Simulation summary

Ba3Hf2MnO9 [P-3m1] by rMS-RPBEl → atomic volume 13.7 Å3/atom
Cu3AsTe4 [Pmn21] by PET-OMat-S (machine-learned potential) → atomic volume 27.2 Å3/atom
Pt2Te3 [C2/m] by GGA-PBEsol → atomic volume 23.4 Å3/atom; vs measured: Pt2Te3 (R-3m): volume 23.54 Å³/atom (diffraction)
GaSb [No. 36] by GGA-PBEsol → atomic volume 28.5 Å3/atom
RhFeTi₄ [No. 123] by SOGGA11 → atomic volume 15.4 Å3/atom
ordered Cd₀.₈Hg₀.₂Se [No. 160] by MACE-MPA-0+D3(BJ) (machine-learned potential) → atomic volume 29.1 Å3/atom
ZrHfC [No. 156] by r2SCAN meta-GGA → atomic volume 17.0 Å3/atom
Mg2Hf2SbAs [Cmcm] by HSE06 hybrid DFT → atomic volume 21.6 Å3/atom